With DFT-r2SCAN, we obtain for orthorhombic Cu<sub>4</sub>Au<sub>3</sub>Zn (space group No. 71) an average volume per atom of 14.1 Å³ per atom. Calculations on BaInF5 (space group Immm) with DFT-r2SCAN yield an average volume per atom of 20.2 Å³ per atom. With r2SCAN+rVV10, we obtain for tetragonal Cu<sub>2</sub>BeSnTe<sub>4</sub> (space group No. 82) an average volume per atom of 26.6 Å³ per atom. Calculations on trigonal FeNpI<sub>6</sub> (space group No. 162) with r2SCAN+U+rVV10 yield an average volume per atom of 39.6 Å³ per atom. Calculations on monoclinic Sc<sub>2</sub>Ti<sub>4</sub>Ni<sub>3</sub>N<sub>3</sub> (space group No. 15) with DFT-r2SCAN yield an average volume per atom of 12.3 Å³ per atom. With r2SCAN+rVV10, we obtain for GeClF (space group P1) an average volume per atom of 21.5 Å³ per atom. With r2SCAN+rVV10, we obtain for monoclinic RbCuPuTe<sub>2</sub>Se (space group No. 11) an average volume per atom of 32.2 Å³ per atom. With DFT-r2SCAN, we obtain for CaRh2CuB (space group P4/mmm) an average volume per atom of 14.1 Å³ per atom. Calculations on monoclinic AsTe (space group No. 5) with r2SCAN+rVV10 yield an average volume per atom of 32.0 Å³ per atom. Calculations on monoclinic Cs<sub>2</sub>ThPo<sub>3</sub> (space group No. 12) with r2SCAN+rVV10 yield an average volume per atom of 47.6 Å³ per atom. With DFT-r2SCAN, we obtain for rhombohedral YRu<sub>3</sub>Si<sub>7</sub> (space group No. 167) an average volume per atom of 15.1 Å³ per atom. With DFT-r2SCAN, we obtain for Mg2Pd5Te (space group Pbam) an average volume per atom of 16.2 Å³ per atom. Calculations on orthorhombic AgIn(SeO<sub>3</sub>)<sub>2</sub> (space group No. 62) with DFT-r2SCAN yield an average volume per atom of 14.6 Å³ per atom. With DFT-r2SCAN, we obtain for SrAgVO4 (space group P21/m) an average volume per atom of 15.0 Å³ per atom. With DFT-r2SCAN, we obtain for Ba17Sr12 (space group R3m) an average volume per atom of 64.8 Å³ per atom. Calculations on tetragonal YGa<sub>2</sub>Al (space group No. 123) with DFT-r2SCAN yield an average volume per atom of 19.1 Å³ per atom. With DFT-r2SCAN, we obtain for trigonal LiAcBiH (space group No. 156) an average volume per atom of 22.1 Å³ per atom. Calculations on monoclinic Ba<sub>8</sub>Au<sub>4</sub>Zn (space group No. 12) with DFT-r2SCAN yield an average volume per atom of 42.3 Å³ per atom. With DFT-r2SCAN, we obtain for cubic ScAuZn<sub>2</sub> (space group No. 225) an average volume per atom of 16.1 Å³ per atom. With DFT-r2SCAN, we obtain for cubic Rb<sub>2</sub>LiYbF<sub>6</sub> (space group No. 225) an average volume per atom of 15.2 Å³ per atom. Calculations on rhombohedral NiPdF<sub>2</sub> (space group No. 166) with r2SCAN+U+rVV10 yield an average volume per atom of 14.0 Å³ per atom. With r2SCAN+rVV10, we obtain for orthorhombic Cs<sub>2</sub>NaHgCl<sub>5</sub> (space group No. 36) an average volume per atom of 32.1 Å³ per atom. Calculations on trigonal AcMgIO<sub>6</sub> (space group No. 149) with DFT-r2SCAN yield an average volume per atom of 14.2 Å³ per atom. Calculations on hexagonal ScAu<sub>4</sub>Zn<sub>6</sub> (space group No. 187) with DFT-r2SCAN yield an average volume per atom of 17.2 Å³ per atom. Calculations on Zn2InTaN4 (space group Pmn21) with DFT-r2SCAN yield an average volume per atom of 13.2 Å³ per atom. With r2SCAN+U, we obtain for rhombohedral Mn<sub>2</sub>TiSnO<sub>6</sub> (space group No. 146) an average volume per atom of 11.2 Å³ per atom. With r2SCAN+rVV10, we obtain for hexagonal CsLaTe<sub>2</sub> (space group No. 194) an average volume per atom of 42.8 Å³ per atom. As measured, SiO2 (P3121) has a volume of 12.58 Å³/atom (diffraction). With DFT-r2SCAN, we obtain for SiO2 (space group Cmce) an average volume per atom of 17.2 Å³ per atom. Calculations on tetragonal Ca<sub>2</sub>MnZn<sub>3</sub>Ge<sub>4</sub> (space group No. 115) with DFT-r2SCAN yield an average volume per atom of 19.1 Å³ per atom. With DFT-r2SCAN, we obtain for WCr3Ni12 (space group P4/mmm) an average volume per atom of 11.2 Å³ per atom. With r2SCAN+rVV10, we obtain for triclinic C<sub>30</sub>H<sub>22</sub>Cl<sub>4</sub>CuN<sub>8</sub>O<sub>4</sub> (space group No. 2) an average volume per atom of 10.4 Å³ per atom. Calculations on monoclinic Nb<sub>2</sub>V<sub>3</sub>As<sub>2</sub> (space group No. 12) with DFT-r2SCAN yield an average volume per atom of 15.2 Å³ per atom.